First-principles data

trigonal HfSiC₂ (P3m1, no. 156) by PBEsol → atomic volume 12.7 Å3/atom
trigonal In₅GaP₅Sb (P3m1, no. 156) by PBE → atomic volume 27.3 Å3/atom
orthorhombic Bi₂O₃ (Fdd2, no. 43), biaxially strained by +2% in the (010) plane by PET-MAD-S 1.6 (machine-learned potential) → atomic volume 17.9 Å3/atom [measured: unstrained Bi2O3 (P-421c): volume 16.88 Å³/atom (diffraction)]
orthorhombic Ta₂NS (Amm2, no. 38) by PBEsol → atomic volume 13.8 Å3/atom
monoclinic HfNb₂N₃ (P2/m, no. 10), under an applied pressure of 10 GPa by WC → atomic volume 10.6 Å3/atom
rhombohedral MgLa₂BiO₆ (R-3, no. 148), under an applied pressure of 4 GPa by r2SCAN → atomic volume 13.7 Å3/atom
tetragonal ordered Zr₀.₅Ti₀.₅Se₂ (P-4m2, no. 115) by PBE → atomic volume 23.2 Å3/atom [measured: Zr0.5Ti0.5Se2 (P2/m): volume 23.13 Å³/atom (diffraction)]
MnFeSe2 (P-3m1), -1.6% uniaxial strain along [0001] by PBE → atomic volume 16.5 Å3/atom